Computed values

ordered CuIn₀.₅Ga₀.₅Se₂ (space group I-4, #82)
functional: rSCAN
remark: doubtful: it includes the strain energy of another functional's geometry
formation energy: -0.6 eV per atom

In2Ga5AlP8 (space group P3m1), +3% uniaxial strain along [1-100], other dimensions held
functional: GFN1-xTB (tight binding)
energy relative to the unstrained cell: 7.335 meV/atom
uniaxial stress, positive in tension: 3.319 GPa

ZnSnSe2 (space group Pm)
functional: mBJ
hole mass (harmonic mean over directions): 0.471 m_e

ordered Pt₂Ge₀.₅Si₀.₅ (space group P-6m2, #187), at 2.5 GPa
functional: GGA-PBEsol
volume: 15 Å³ per atom

Zn2GeSiN4 (space group P21), +3% biaxial strain in the (001) plane
functional: GGA-PBEsol
remark: doubtful
hole mass (harmonic mean over directions): 0.693 m_e

InNaO₂ (space group R-3m, #166), +2.4% biaxial strain in the (0001) plane, other dimensions held
functional: revPBE+D3
remark: doubtful
hole mass (harmonic mean over directions): 1.931 m_e

In2GaP3 (space group P3m1), on the lattice of In2GaAs3
functional: GGA-PBE
remark: doubtful
elastic constant C44: 27.56 GPa
Poisson's ratio (Hill average): 0.175
longitudinal speed of sound in a polycrystal: 4.288 km/s
transverse speed of sound in a polycrystal: 2.691 km/s
elastic Debye temperature: 291.5 K

Na₂HCl (space group R-3m, #166), +1% biaxial strain in the (10-10) plane
functional: HSE06@PBE
calculated band gap: 4.9 eV

α-quartz GeO₂ (space group P3₂21, #154), +2% biaxial strain in the (10-10) plane
functional: HSE06@PBE
calculated band gap: 5.0 eV
experiment: unstrained GeO2 (hexagonal, quartz type, P3121): band gap = 6.6 eV

WSSe (space group Pm), -3.6% biaxial strain in the (001) plane
functional: PBE+D3(BJ)
remark: without LO-TO splitting
highest zone-center phonon: 433 cm⁻¹
experiment: WSSe (P3m1): highest zone-centre phonon = 422 cm⁻¹ (film, 1 layer, 10 K, Raman)

chromatite (CrCaO₄), +1.5% biaxial strain in the (001) plane
functional: GGA-PBE
volume: 14 Å³ per atom
experiment: unstrained CrCaO4 (I41/amd): volume = 13.89 Å³/atom (diffraction)

Ni₂PtCoSi₄ (space group Pm, #6), -1.2% biaxial strain in the (001) plane
functional: SevenNet-0 (machine-learned potential)
energy relative to the unstrained cell: 2.282 meV/atom
mean in-plane stress, positive in tension: -2.387 GPa

NiCo₂RuSi₈ (space group P2/m, #10), +1% biaxial strain in the (001) plane
functional: GGA-PBE
remark: doubtful: the average over energy may be far from the value at the Fermi level itself, and can even change the other way
density of states within about 0.4 eV of the Fermi level: 0.346 states/eV per atom

B2 TaRu (space group Pm-3m)
functional: GGA-PBE
remark: doubtful: the cell is unstable against strain in DFT
elastic constant C11: 121.5 GPa
elastic constant C12: 318.5 GPa
elastic constant C44: 83.63 GPa

Nb₂SrBa₃O₉ (space group P-3m1, #164), +3% biaxial strain in the (0001) plane
functional: PET-MAD-S 1.6 (machine-learned potential)
energy relative to the unstrained cell: 15.01 meV/atom
mean in-plane stress, positive in tension: 5.109 GPa

Nb₅Si₃ (space group P6₃/mcm, #193)
functional: PET-MAD-S 1.6 (machine-learned potential)
volume: 16 Å³ per atom
experiment: Nb5Si3 (I4/mcm): volume = 15.91 Å³/atom (diffraction)